Simulation summary

r2SCAN gives Ta3Hg (Pm-3n) a volume of 18.4 Å3/atom.
r2SCAN predicts that W3SeS (Cmcm) (on the lattice of Nb3SeS) has a computed VBM–CBM gap of 0.00 eV.
evGW0@r²SCAN predicts that CaCdC2O6 (R-3) (on the lattice of CaMgC2O6) has a computed Eg^dir of 8.312 eV.
r²SCAN+D3(BJ) predicts that Ga2TeSe (P-6m2) has a computed Eg^dir of 0.603 eV. In experiments on GaTe0.5Se0.5 (alloy, monoclinic, C2/m), the band gap is 1.8 eV (nanostructure, photoluminescence).
r2SCAN gives Ni2Co4Al3 (P-3m1) an elastic constant C13 of 70.34 GPa, an elastic constant C33 of 376.8 GPa, an elastic constant C44 of 59.25 GPa, a maximum local spin moment of 1.538 Bohr magnetons, a Poisson's ratio (Voigt–Reuss–Hill average) of 0.321 and a polycrystalline longitudinal sound velocity of 6.194 km s⁻¹.
r2SCAN gives ZrNbO4 (R-3m) a mass per unit volume of 6.456 g/cm^3, a unit cell dimension a of 3.565 Å and a mean Nb-site bond distance (CN = 8) of 2.162 Å.
PET-OMAD-S (machine-learned potential) gives NbPt5Cu2 (I4/mmm) a heat of formation of -0.43 eV per atom.
PBEsol predicts that CuCNSe (P6_3mc) has a refractive index at 193 nm of 1.990, an optical extinction coefficient at a wavelength of 193 nm of 0.897 and a n_avg (long-wavelength limit, mean over directions) of 2.237.